Calculated properties

Q: What does DFT (PBEsol) give for Ba2Nb2O7 (barium niobium oxide) (space group C2/m, No. 12) (under an applied pressure of 16 GPa)?
A: The volume is 13.3 Å³/atom.

Task: estimate the PET-OMAD-S+D3(BJ) (machine-learned potential) result for YLuO3 (space group Pnma) (+1.5% biaxial strain in the (001) plane).
Answer: volume 13.3 Å³/atom

Q: What does DFT (PBEsol) give for RbKAg2Te2 (rubidium potassium silver telluride) (space group C2/m, No. 12)?
A: The volume is 32.0 Å³/atom.

Task: estimate the PET-OMat-S+D3(BJ) (machine-learned potential) result for Ca2HgO3 (calcium mercury oxide) (space group R-3m, No. 166).
Answer: volume 16.0 Å³/atom

Q: What does GFN1-xTB (tight binding) give for laitakarite (Bi4Se2S)?
A: The volume is 26.5 Å³/atom.

Task: estimate the MS2 result for Mg2SeTe (space group P4/mmm, No. 123).
Answer: volume 23.3 Å³/atom

Q: What does PET-OMat-S (machine-learned potential) give for HgInAsSe (space group Cm, No. 8)?
A: The volume is 30.3 Å³/atom.

Q: What does r2SCAN+rVV10 give for Hf2Nb2CN3 (space group P4mm, No. 99)?
A: The volume is 11.3 Å³/atom.

Q: What does DFT (PBEsol) give for KRbMg3GeP4 (space group P2, No. 3) (+1.2% [001] uniaxial strain)?
A: The volume is 24.8 Å³/atom.

Q: What does SevenNet-0 (machine-learned potential) give for Rb3YBr6 (rubidium yttrium bromide) (space group R-3, No. 148)?
A: The volume is 42.0 Å³/atom.

Task: estimate the HSE06 hybrid DFT result for Ba2TcH7 (space group Cm).
Answer: volume 14.2 Å³/atom

Q: What does DFT (PBEsol) give for AlBN2 (space group P-4m2)?
A: The volume is 8.1 Å³/atom.

Q: What does DFT (PBEsol) give for LaAgPt2In2 intermetallic (space group Cccm, No. 66)?
A: The volume is 20.8 Å³/atom.

Q: What does vdW-DF2 give for CuGe2P3 (space group Cm, No. 8)?
A: The volume is 21.6 Å³/atom.

Q: What does HSE06+D3(BJ) give for HfZrTiSe6 (hafnium zirconium titanium selenide) (space group P312, No. 149) (under an applied pressure of 0.5 GPa)?
A: The volume is 22.4 Å³/atom.

In the lab, CuS (P63/mmc) shows a volume of 17.04 Å³/atom (diffraction).
Q: What does HSE06 hybrid DFT give for CuS (copper sulfide) (space group F-43m, No. 216)?
A: The volume is 17.5 Å³/atom.